Computed values

PaPtGe (F-43m) / r²SCAN / computed energy band gap: 0.0 eV
Ba3La2Sb2Se3 (R3m) / HSE06 / computed energy band gap: 0.9 eV
Sr2As2O3Se2 (C2/c) / HSE06 / computed energy band gap: 3.1 eV
stannite Cu2ZnSiTe4 / HSE06 / computed energy band gap: 1.0 eV [expt.: band gap 1.47 eV (stannite, 300 K, direct)]
AgAuSe (Pnma) / r2SCAN+rVV10 / computed energy band gap: 0.8 eV
Li4Mn5O10 (C2/m) / r2SCAN+U / computed energy band gap: 0.0 eV
ThOF2 (P21/m) / HSE06 / computed energy band gap: 7.2 eV
Lu2FeAlO6 (P2_1/c) / r²SCAN / computed energy band gap: 1.9 eV
lutetium tellurate (P4_2/mnm) / HSE06 / computed energy band gap: 4.7 eV
ordered AuBr0.5Cl0.5 (C2/m) / HSE06 / computed energy band gap: 2.5 eV
RbMn2AlO6 (C2/m) / HSE06 / computed energy band gap: 4.2 eV
NiB (Cmcm) / PBE / computed energy band gap: 0.0 eV [expt.: band gap 0 eV (metallic, no gap)]
zinc arsenide (P-4m2) / HSE06 / computed energy band gap: 0.0 eV [expt.: Zn3As2 (phase not stated): band gap 0.9 eV]
Sr(IO3)2 (P-3) / HSE06+D3 / computed energy band gap: 5.4 eV
cubic lead hafnate / HSE06 / computed energy band gap: 3.5 eV [expt.: PbHfO3 (perovskite, Pbam): band gap 3.4 eV (optical measurement)]
Th(CN2)2 (P4/mcc) / r²SCAN / computed energy band gap: 1.4 eV
CsMnCrTe2 (I-4m2) / r2SCAN+rVV10 / computed energy band gap: 0.7 eV
NaTlAg2F6 (P2_1/c) / HSE06 / computed energy band gap: 2.6 eV
Nd3GaO6 (Cmc2_1) / HSE06 (remark: 4f levels left out) / computed energy band gap: 5.3 eV
Au2Se (Pn-3m) / PBE / computed energy band gap: 1.6 eV
Zn2MoO4 (Imm2) / HSE06 / computed energy band gap: 1.6 eV
scheelite-type yttrium tantalate / HSE06 / computed energy band gap: 6.1 eV [expt.: YTaO4 (phase not stated): optical gap 5.0 eV (luminescence excitation spectrum)]
CaMnF6 (R-3) / r²SCAN / computed energy band gap: 3.6 eV
Na2CaHg3Bi3 (P63/mcm) / r²SCAN / computed energy band gap: 0.0 eV
RbCrH2O (Cmcm) / r²SCAN / computed energy band gap: 1.4 eV
KTlI2 (Cm) / HSE06 / computed energy band gap: 3.4 eV
SrNi3 (R-3m) / PBEsol / computed energy band gap: 0.0 eV
Na2NiO2 (Cmc2_1) / HSE06 / computed energy band gap: 3.9 eV
Cs3LiPb5 (I4mm) / HSE06 / computed energy band gap: 1.0 eV
Rb3Sb7 (R3c) / HSE06 / computed energy band gap: 1.8 eV
Zr3O (P6_322) / r²SCAN / computed energy band gap: 0.0 eV
OsN2Br2 (Immm) / rev-vdW-DF2 / computed energy band gap: 1.0 eV